Simulation summary

2H-WTe2, freestanding sheet, 4-layer by GGA-PBE -> ionization potential 4.59 eV
GaAl2N3 in Imm2, (0 1 0) slab, 18.7 Å thick film by GGA-PBEsol -> ionization potential 5.69 eV
orthorhombic SnS in Pnma, (0 1 0) slab, 8.0 Å thick film by GGA-PBE -> ionization potential 5.05 eV [lab value: SnS (Pnma): ionisation energy 4.71 eV (single crystal, 300 K, XPS)]
Ba2OS in P3m1, (11-20) slab, 9.2 Å thick film by DFT-LDA -> ionization potential 4.14 eV
cubic SnO2 in Pa-3, (0 0 1) slab, 10.3 Å thick film by GGA-PBE -> ionization potential 7.35 eV [lab value: SnO2 (rutile, P42/mnm): ionisation energy 8.5 eV]
ordered Cd0.5Hg0.5S0.5Se0.5 in P3m1, (11-20) slab, 6.4 Å thick film by DFT-LDA -> ionization potential 6.06 eV
chalcopyrite MgSiAs2, (1 1 0) slab, 8.4 Å thick film by revPBE+D3(BJ) -> ionization potential 4.92 eV
HgTe, (110) film, about 12 Å thick, with S for the outermost Te by GGA-PBEsol -> ionization potential 5.19 eV
SnPtTe4 in C2/m, (100) surface, 5.5 Å film by r²SCAN -> ionization potential 5.17 eV
BAlP2 in R3m, (11-20) slab, 8.8 Å thick film by GGA-PBE -> ionization potential 5.07 eV
MoSSe in P63mc, sheet, 4 layers by DFT-LDA (remark: doubtful) -> ionization potential 3.64 eV
zinc-blende GaAs, (1 1 0) slab, 8.0 Å thick film by revTPSS -> ionization potential 4.98 eV [lab value: ionisation energy 5.47 eV ((110) face, 300 K, photoelectric threshold)]
HfSnS4 in Imma, (110) surface, 5.2 Å film by GGA-PBE -> ionization potential 6.02 eV
Mg2Si in Fm-3m, (110) surface, 11.2 Å film by HSE -> ionization potential 4.22 eV
TiSn3S7Se in Cm, freestanding sheet, 2-layer by r2SCAN+D3(BJ) (remark: doubtful) -> ionization potential 6.79 eV
ordered CdSe0.5Te0.5 in P3m1, (11-20) slab, 8.9 Å thick film by GGA-PBEsol -> ionization potential 5.59 eV
SrCaPBr in P4/mmm, (1 1 0) slab, 6.1 Å thick film by HSE -> ionization potential 3.93 eV
4H-Ge in P63/mmc, (0001) slab, d_slab = 20.0 Å, hydrogen termination by HSEsol -> ionization potential 4.63 eV
YNbO4 in P2/c, (0 0 1) slab, 10.5 Å thick film by GGA-PBEsol -> ionization potential 7.22 eV
ordered GaP0.8As0.2 in Imm2, (1 0 0) slab, 5.9 Å thick film by DFT-LDA -> ionization potential 5.46 eV
orpiment (As2S3), freestanding sheet, 1 layer thick by r2SCAN+D3(BJ) -> ionization potential 6.14 eV
ordered InP0.6As0.4 in R3m, (11-20) slab, 8.4 Å thick film by rev-vdW-DF2 -> ionization potential 5.24 eV
ordered Mg0.5Cd0.5Te in P3m1, (11-20) slab, 9.2 Å thick film by HSE06@PBE -> ionization potential 6.09 eV
GeP in C2/m, freestanding sheet, 2-layer by DFT-LDA -> ionization potential 4.94 eV
InTe in P63/mmc, freestanding sheet, 1 layer thick by r2SCAN+D3(BJ) -> ionization potential 5.67 eV
Ga2Al2P3As in Cm, (010) surface, 5.9 Å film by GGA-PBEsol -> ionization potential 5.41 eV
Hf2ZrS6 in C2/m, freestanding sheet, 2-layer by PBE0@PBE -> ionization potential 7.20 eV
MgZnPI in P3m1, (11-20) slab, 6.4 Å thick film by HSE -> ionization potential 5.70 eV
Bi2SbAsSe3Te3, freestanding sheet by SCAN (remark: doubtful) -> ionization potential 5.63 eV
tetragonal SiS2, (1 1 0) slab, 10.0 Å thick film by PBE+D3(BJ) -> ionization potential 6.75 eV
CuPt-ordered Ga2AsSb in R3m, (11-20) surface, 4.2 Å film by GGA-PBE -> ionization potential 4.87 eV
Ca4PSbO in I4mm, (1 0 0) slab, 9.1 Å thick film by DFT-LDA -> ionization potential 2.45 eV